DFT results

Compound & Symmetry & System & Theory & Result & measured \\
\hline
Al$_{5}$PAs$_{3}$Sb & Imm2 & biaxial ε$_{∥}$ = +1.2%, (001) plane & GFN1-xTB (tight binding) & mean atomic volume 22 A^3/atom & - \\
MgZn6Se7 & R3m & -0.8% biaxial strain in the (0001) plane & DFT-PBE & electron effective mass m* 0.10 m0 & - \\
MoSnLi$_{2}$O$_{6}$ & R3 & - & DFT-PBE & enthalpy of formation -1.9 eV per atom & - \\
Zn$_{6}$HgPbS$_{8}$ & P3m1 & using the CdHgZn$_{6}$S$_{8}$ cell parameters & DFT-PBEsol & directionally averaged hole effective mass (harmonic mean) 0.485 m0 & - \\
ZnCdCaO$_{3}$ & P3m1 & - & SevenNet-l3i5 (machine-learned potential) & bulk modulus B$_{0}$ 93 GPa & - \\
Ga$_{2}$PAs & P3m1 & using the In$_{2}$PAs cell parameters & DFT-PBEsol & mean nearest-neighbour distance 2.565 Å; average Ga-site bond length (4 nearest neighbors) 2.591 Å & - \\
SnGe$_{5}$Se$_{2}$Te$_{4}$ & Cm & - & PET-OMat-S (machine-learned potential) & lowest Γ-point phonon frequency excluding acoustic modes (imaginary reported as negative) 34.82 cm^-1 & - \\
HfTa2Nb3C6 & Cm & - & DFT-PBEsol & lattice constant a 16.42 Å; b-axis length 3.160 Å; c-axis lattice parameter 5.476 Å; crystallographic density D$_{x}$ 11.04 g cm⁻³; mean nearest-neighbour distance 2.222 Å; angle between the a and c axes of the conventional cell 109.4 degrees & - \\
RuTiSr$_{2}$O$_{6}$ & I4/m & - & DFT-PBEsol & N(E$_{F}$) 0.231 states/eV per atom; electron spin polarization in an energy window around E$_{F}$ -94.16 %; largest on-site spin moment 1.373 μ_B & - \\
rock-salt cadmium(II) sulfide & Fm$\bar{3}$m & - & DFT-PBE & Poisson's ratio (Voigt–Reuss–Hill average) 0.293; longitudinal sound velocity v$_{l}$ (polycrystalline) 4.552 km/s; S-wave velocity of the polycrystalline material 2.462 km/s; elastic Debye temperature θ$_{D}$ 297.1 K & CdS (P63mc): longitudinal speed of sound 4.5 km/s (300 K), transverse speed of sound 1.79 km/s; CdS (hexagonal, P63mc): Poisson's ratio 0.38 (293 K, polycrystal average from single-crystal data); CdS (wurtzite, P63mc): Debye temperature 219 K (0 K) \\
Sn$_{4}$PbSe$_{5}$ & I4/mmm & biaxial ε$_{∥}$ = +1.6%, (001) plane & DFT-PBEsol & strain-induced change in total energy 6.051 meV per atom; mean in-plane stress σ$_{∥}$ (positive = tensile) 2.211 GPa & - \\
tin(IV) nitride & P6$_{3}$/m & optimized at 20 GPa from an initial P63/m cell & PBE+D3(BJ) & calculated band gap E$_{g}$ 1.0 eV & Sn3N4 (Fd-3m) at ambient pressure: band gap 1.6 eV (powder, soft X-ray absorption and emission spectroscopy) \\
GaInSSe & P3m1 & biaxial ε$_{∥}$ = +2.4%, (0001) plane & PBE0@PBE & calculated band gap E$_{g}$ 1.3 eV & - \\
WTiO$_{5}$ & Amm2 & under uniaxial strain of +0.8% in the [010] direction & MACE-MPA-0 (machine-learned potential) & strain-induced change in total energy 0.703 meV per atom; σ (uniaxial, tension positive) 2.056 GPa & - \\
orthorhombic cadmium metastannate & - & - & HSE06@PBE & calculated direct band gap 2.146 eV & optical gap 3.0 eV (at an unstated temperature) \\
InGaSe2 & R3m & - & LAK & directionally averaged hole effective mass (harmonic mean) 0.299 m0 & - \\